Computed values

Zr$_2$AuBe$_2$ in #127 by r²SCAN => volume 16 Å^3/atom
ZrGeO4 in I41/a by r2SCANh => volume 10 Å^3/atom; vs experimental value: volume 10.41 Å³/atom (diffraction)
Ag$_3$AsSe$_3$ in #161 by r²SCAN => volume 24 Å^3/atom; vs experimental value: volume 23.06 Å³/atom (diffraction)
Cu$_3$Ga$_3$SiSe$_8$ in #81 by r²SCAN => volume 22 Å^3/atom
CrTi3S6 in R-3 by r²SCAN => volume 18 Å^3/atom
TaAu4 in I4/mmm by PBEsol => volume 17 Å^3/atom
Ac$_2$PuO$_6$ in #164 by r²SCAN => volume 15 Å^3/atom
CdGa$_4$As$_4$S in #160 by r²SCAN => volume 23 Å^3/atom
CuMg$_2$InS$_4$ in #121 by r2SCAN+rVV10 => volume 22 Å^3/atom
TiWB$_2$ in #38 by r²SCAN => volume 10 Å^3/atom
Pt2Ag in P-3m1 by r²SCAN => volume 16 Å^3/atom
MgPd$_8$Sn$_2$ in #71 by r²SCAN => volume 16 Å^3/atom